Computed values

Compound; Space group; Case; Functional; Remark; ΔE_f [eV atom⁻¹]; expt.
trigonal Cd2 Mg1 O4 Zn1; P3m1, no. 156; -; MACE-MPA-0 (machine-learned potential); -; -1.61; -
Zn2PBr; R3m; sheet, 1 layer; PET-OMAD-S+D3(BJ) (machine-learned potential); -; -0.27; -
hexagonal LaH₃O₃; -; -; DFT (PBEsol); -; -2.03; formation enthalpy = -1416 kJ/mol (powder, 298.15 K, solution calorimetry)
monoclinic yttrium tantalate (YTaO₄); P2₁, no. 4; -; DFT (r2SCAN); doubtful: it includes the strain energy of another functional's geometry; -3.48; YTaO4 (M' monoclinic, P2/c): formation enthalpy = -3.571 eV/atom (powder, 298 K, oxide melt solution calorimetry with literature oxide enthalpies)
orthorhombic As1 In4 P2 Sb1; Pmm2, no. 25; -; DFT-LDA; -; -0.16; -
beta-lithium phosphate; -; -; DFT (PBE); doubtful: it includes the strain energy of another functional's geometry; -2.41; formation enthalpy = -2096 kJ/mol (powder, 298.15 K, evaluated thermochemical data)
cubic Ag1 Co3; Pm-3m, no. 221; -; DFT (PBEsol); -; 0.35; -
orthorhombic nickel diantimonide (NiSb₂); Pnnm, no. 58; -; DFT-LDA; -; -0.15; formation enthalpy = -74.1 kJ/mol, or -0.256 eV/atom (ε)
monoclinic Se8 Sn3 Ta1; P2/m, no. 10; 2D form, 1 layer; PBE+D3(BJ); -; -0.34; -
orthorhombic Ca1 Cu2 O3; Pmmn, no. 59; -; MACE-MPA-0 (machine-learned potential); -; -1.50; -
orthorhombic Cs2 Pt3 Se4; Fmmm, no. 69; -; DFT-LDA; -; -0.70; -
SnSeS; Imma; -; DFT (PBE); doubtful: it includes the strain energy of another functional's geometry; -0.29; -